According to DFT-r2SCAN, Al4Cu5 (I4/mmm) (-2% uniaxial strain along [100]) has a unit-cell parameter c of 3.769 Å, a mass density of 6.139 g/cm³, an average nearest-neighbor distance ⟨dNN⟩ of 2.521 Å, a minimum first-shell coordination distance d_min of Cu of 2.472 Å, a largest Cu–ligand distance in the first coordination shell of 2.645 Å and an average strain perpendicular to the loading direction of 0.702 %.
According to DFT-HSE06, BaNa4As2 (R-3m) (+2% biaxial strain in the (10-10) plane) has a unit-cell parameter c of 26.72 Å, a mass density of 3.233 g/cm³, an average nearest-neighbor distance ⟨dNN⟩ of 3.030 Å, a minimum first-shell coordination distance d_min of Ba of 3.538 Å, a largest Ba–ligand distance in the first coordination shell of 3.713 Å and a relative change in the (10-10) interplanar spacing of -1.010 %.
At the DFT-r2SCAN level, Ti2Sn (P63/mmc) (+2.4% biaxial strain in the (10-10) plane) shows a unit-cell parameter c of 5.756 Å, a mass density of 6.335 g/cm³, an average nearest-neighbor distance ⟨dNN⟩ of 2.777 Å, a minimum first-shell coordination distance d_min of Sn of 2.727 Å, a largest Sn–ligand distance in the first coordination shell of 3.123 Å and a relative change in the (10-10) interplanar spacing of -1.545 %. When unstrained Ti2Sn (Ni2In type, P63/mmc) is measured, a = 4.653, c = 5.7 Å.
At the DFT-PBEsol level, CoMn5 (Cmmm) shows a unit-cell parameter c of 3.439 Å.
At the r2SCAN+D3(BJ) level, Al2SSe2 (P-3m1) (remark: doubtful) shows a unit-cell parameter c of 9.173 Å.
According to DFT-r2SCAN, ZrHfB4 (P6/mmm) (-2% biaxial strain in the (10-10) plane) has a unit-cell parameter c of 6.893 Å, a mass density of 8.888 g/cm³, an average nearest-neighbor distance ⟨dNN⟩ of 2.025 Å, a minimum first-shell coordination distance d_min of B of 1.793 Å, a largest B–ligand distance in the first coordination shell of 1.836 Å and a relative change in the (10-10) interplanar spacing of 0.643 %.
At the DFT-r2SCAN level, Cd2SeTe (P-4m2) (+2% uniaxial strain along [100]) shows a unit-cell parameter c of 6.233 Å, a mass density of 5.569 g/cm³, an average nearest-neighbor distance ⟨dNN⟩ of 2.723 Å, a minimum first-shell coordination distance d_min of Te of 2.816 Å, a largest Te–ligand distance in the first coordination shell of 2.823 Å and an average strain perpendicular to the loading direction of -0.713 %.
According to DFT-PBEsol, MgY2Ni9 (R3m) (+1.5% biaxial strain in the (10-10) plane) has a unit-cell parameter c of 24.03 Å, a mass density of 7.449 g/cm³, an average nearest-neighbor distance ⟨dNN⟩ of 2.500 Å, a minimum first-shell coordination distance d_min of Ni of 2.394 Å, a largest Ni–ligand distance in the first coordination shell of 2.487 Å and a relative change in the (10-10) interplanar spacing of -1.308 %.
At the DFT-r2SCAN level, ε-Ni3N (+2% biaxial strain in the (10-10) plane) shows a unit-cell parameter c of 4.326 Å, a mass density of 8.067 g/cm³, an average nearest-neighbor distance ⟨dNN⟩ of 1.866 Å, a minimum first-shell coordination distance d_min of Ni of 1.866 Å, a largest Ni–ligand distance in the first coordination shell of 1.886 Å and a relative change in the (10-10) interplanar spacing of -2.047 %. In the lab, unstrained Ni3N (P6322) shows a = 4.622, c = 4.306 Å. In the lab, unstrained Ni3N (hexagonal, P6322) shows a density of 7.66 g/cm³.
According to r2SCAN+rVV10, NbMo2Te6 (P-6m2) (remark: doubtful: two programs disagree under rev-vdW-DF2) has a unit-cell parameter c of 21.89 Å.
According to DFT-r2SCAN, CoBa3C4 (C2/m) (remark: doubtful: two programs disagree under PBEsol) has a unit-cell parameter c of 4.859 Å.
At the DFT-r2SCAN level, TcPb2O4 (I4/mmm) (remark: doubtful: two programs disagree under PBEsol) shows a unit-cell parameter c of 13.24 Å.
At the DFT-PBEsol level, RbPrS2 (R-3m) (+1.5% biaxial strain in the (0001) plane) (remark: doubtful: the cell may not be fully relaxed) shows a unit-cell parameter c of 22.46 Å, a mass density of 4.195 g/cm³, an average nearest-neighbor distance ⟨dNN⟩ of 2.960 Å, a minimum first-shell coordination distance d_min of Pr of 2.835 Å, a largest Pr–ligand distance in the first coordination shell of 2.835 Å and a relative change in the (0001) interplanar spacing of -0.897 %. As measured, unstrained RbPrS2 (α-NaFeO2 type, R-3m) has a = 4.222, c = 22.87 Å (X-ray diffraction).
At the DFT-r2SCAN level, Hg5BeS4Te2 (P3m1) (remark: doubtful) shows a unit-cell parameter c of 21.01 Å.
At the r2SCAN+D3(BJ) level, Ti3S2Te4 (P3m1) (remark: doubtful) shows a unit-cell parameter c of 19.29 Å.
According to DFT-r2SCAN, Co2ZrSi2 (I4/mmm) (-3% uniaxial strain along [100]) has a unit-cell parameter c of 9.675 Å, a mass density of 6.723 g/cm³, an average nearest-neighbor distance ⟨dNN⟩ of 2.335 Å, a minimum first-shell coordination distance d_min of Co of 2.204 Å, a largest Co–ligand distance in the first coordination shell of 2.233 Å and an average strain perpendicular to the loading direction of 0.858 %.
According to DFT-PBEsol, CuBaSb (P63/mmc) (+1.5% biaxial strain in the (10-10) plane) (remark: doubtful) has a unit-cell parameter c of 9.551 Å and a relative change in the (10-10) interplanar spacing of -1.003 %. In experiments on unstrained CuBaSb (BeZrSi type, P63/mmc), a = 4.614, c = 9.412 Å.
At the DFT-r2SCAN level, PbAlZn4Y4 (P4/m) (-1.6% biaxial strain in the (100) plane) shows a unit-cell parameter c of 4.417 Å, a mass density of 6.453 g/cm³, an average nearest-neighbor distance ⟨dNN⟩ of 2.739 Å, a minimum first-shell coordination distance d_min of Zn of 2.475 Å, a largest Zn–ligand distance in the first coordination shell of 3.148 Å and a relative change in the (100) interplanar spacing of 1.047 %.
At the DFT-PBEsol level, GdMnSi (P4/nmm) (-0.5% biaxial strain in the (100) plane) shows a unit-cell parameter c of 7.020 Å, a mass density of 7.455 g/cm³, an average nearest-neighbor distance ⟨dNN⟩ of 2.565 Å, a minimum first-shell coordination distance d_min of Si of 2.390 Å, a largest Si–ligand distance in the first coordination shell of 2.397 Å and a relative change in the (100) interplanar spacing of 0.502 %. In the lab, unstrained GdMnSi (P4/nmm) shows a = 4.009, c = 7.183 Å (powder X-ray diffraction).
At the DFT-PBEsol level, KNaSrCaI6 (R3) (+2% uniaxial strain along [11-20]) shows a unit-cell parameter c of 21.44 Å, a mass density of 3.711 g/cm³, an average nearest-neighbor distance ⟨dNN⟩ of 3.166 Å, a minimum first-shell coordination distance d_min of K of 3.393 Å, a largest K–ligand distance in the first coordination shell of 3.595 Å and an average strain perpendicular to the loading direction of -0.768 %.
At the DFT-r2SCAN level, InCo2Nb2 (P4/mbm) (+1.5% uniaxial strain along [100]) shows a unit-cell parameter c of 3.053 Å, a mass density of 9.126 g/cm³, an average nearest-neighbor distance ⟨dNN⟩ of 2.584 Å, a minimum first-shell coordination distance d_min of Nb of 2.562 Å, a largest Nb–ligand distance in the first coordination shell of 2.611 Å and an average strain perpendicular to the loading direction of -0.506 %.
At the DFT-HSE06 level, Zr3Sr4O10 (I4/mmm) (+1% uniaxial strain along [100]) shows a unit-cell parameter c of 29.14 Å, a mass density of 5.181 g/cm³, an average nearest-neighbor distance ⟨dNN⟩ of 2.205 Å, a minimum first-shell coordination distance d_min of Zr of 2.061 Å, a largest Zr–ligand distance in the first coordination shell of 2.095 Å and an average strain perpendicular to the loading direction of -0.194 %.
According to DFT-PBEsol, Bi2HfAgTe4 (P2/m) (at 2 GPa) (remark: doubtful) has a unit-cell parameter c of 7.335 Å.
According to DFT-r2SCAN, Co3Ru3WTi (P-4m2) (+2% biaxial strain in the (100) plane) has a unit-cell parameter c of 7.538 Å, a mass density of 11.45 g/cm³, an average nearest-neighbor distance ⟨dNN⟩ of 2.566 Å, a minimum first-shell coordination distance d_min of Ti of 2.618 Å, a largest Ti–ligand distance in the first coordination shell of 2.747 Å and a relative change in the (100) interplanar spacing of -2.488 %.